We ran HSE06 hybrid DFT on ScAg3As2O8 in C2/m ((100)-plane biaxial strain: +1.6%) and found that its computed band gap is 2.7 eV.

We ran r2SCAN meta-GGA on Cu3AsTe4 in Pmn21 ((001)-plane biaxial strain: +1.5%) and found that its computed band gap is 0.0 eV.

When MgHg6Te7 (magnesium mercury telluride) in R3m is calculated with AM05, the computed band gap is 0.0 eV.

We ran HSE06+D3 on TiSn2S3Se3 in R3 (-1% axial strain in the [11-20] direction) and found that its computed band gap is 0.7 eV.

We ran GW (G₀W₀@r2SCAN) on ruthenium tetroxide in C2/c and found that its computed band gap is 4.8 eV.

When the Li-Nb-Rh-In compound LiNbRhIn in F-43m (fixed LiNbRhAl cell) is calculated with r2SCAN0, the computed band gap is 1.9 eV.

We ran DFT-LDA on Se in R-3m (at 8 GPa) and found that its computed band gap is 0.0 eV. Experimentally, Se (grey (trigonal), P3121) at ambient pressure has a band gap of 1.8 eV.

When the Ta-Co-Al compound TaCo4Al5 in P4/mmm (+1% biaxial strain in (001), no Poisson relaxation) is calculated with vdW-DF2, the computed band gap is 0.0 eV.

When SnGe2 in P6222 is calculated with DFT-LDA, the computed band gap is 0.0 eV.

When the Zn-Sc-Zr compound ZnSc2Zr in P4/mmm is calculated with HSE06 hybrid DFT, the computed band gap is 0.0 eV.

When LiCdInSe3 (lithium cadmium indium selenide) in Cm ((010)-plane biaxial strain: +2%) is calculated with r2SCAN meta-GGA, the computed band gap is 1.4 eV.

We ran SCAN0 on silicon diselenide in Ibam (+0.75% axial strain in the [100] direction) and found that its computed band gap is 3.8 eV. In experiments on unstrained SiSe2 (phase not stated), the band gap is 2.4 eV.

When Co7NiGe4 (cobalt nickel germanide) in C2/m is calculated with optPBE-vdW, the computed band gap is 0.0 eV.

We ran r2SCAN meta-GGA on CoNiPt2 in P-1 and found that its computed band gap is 0.0 eV.

When CaLiSeF in P4/nmm is calculated with HSE06 hybrid DFT, the computed band gap is 4.0 eV.

We ran PBEsol+D3 on MgHg2ZnTe4 (magnesium mercury zinc telluride) in R3m (ordering with R3m symmetry, 40% of pairs unlike) and found that its computed band gap is 0.3 eV.

We ran DFT (PBEsol) on La3MnAlS7 in P63 (spins alternating (0001) planes) and found that its computed band gap is 1.1 eV.

We ran evGW0@r2SCAN on Rb2CdGeSe4 in I-4 and found that its computed band gap is 3.2 eV.

We ran N12-SX on MoC2 in P6/mmm (on the lattice of MoB2) and found that its computed band gap is 0.0 eV.

When VNiSb (vanadium nickel antimonide) in Pnma (fixed VNiAs cell) is calculated with HSE06 hybrid DFT, the computed band gap is 0.0 eV.

We ran DD-r2SCANH on 3R-molybdenum disulfide (applied [11-20]–[0001] shear of +6.75%) and found that its computed band gap is 1.5 eV.

We ran HSE06 hybrid DFT on the Zr-Rh compound Zr8Rh in I4/mmm (fixed Nb8Rh cell) and found that its computed band gap is 0.0 eV.

We ran HSE06 hybrid DFT on CdSn4Se5 in I4/m (+1.5% biaxial strain in the (001) plane, other dimensions held) and found that its computed band gap is 0.3 eV.

We ran HSE06 hybrid DFT on AgHg2GaTe4 (silver mercury gallium telluride) in I-42m and found that its computed band gap is 0.6 eV.

When Ag2GeS3 in Cmc21 (-1.2% axial strain in the [010] direction) is calculated with HSE06 hybrid DFT, the computed band gap is 1.8 eV. In experiments on Ag2GeS3 (Cmc21), the optical gap is 2.04 eV (extrapolated as for an indirect gap, at an unstated temperature, by diffuse reflectance, on a polycrystalline sample).

We ran DFT (PBEsol) on calcium hafnate in P63/mmc and found that its computed band gap is 3.7 eV.

When Cs2HfO3 (cesium hafnium oxide) in Cmce is calculated with DD-RSH-CAM, the computed band gap is 6.7 eV.

We ran HISS+SOC on Ba3SiAlSn2 in Imm2 and found that its computed band gap is 0.0 eV.

When CuAgP2O4 in P1 is calculated with r2SCAN meta-GGA, the computed band gap is 2.9 eV.

We ran r2SCAN+SOC on the Ta-Ga-Al compound Ta4Ga3Al in Pmm2 (+1.5% axial strain in the [001] direction) and found that its computed band gap is 0.0 eV.

When Mn7CuN2 in P4/mmm is calculated with HSE06 hybrid DFT (remark: doubtful), the computed band gap is 0.0 eV.

When zinc telluride (applied [110]–[001] shear of +3.38%) is calculated with PBEsol+D3(BJ), the computed band gap is 1.3 eV. In the lab, unstrained ZnTe (F-43m) shows a band gap of 2.3 eV (bulk).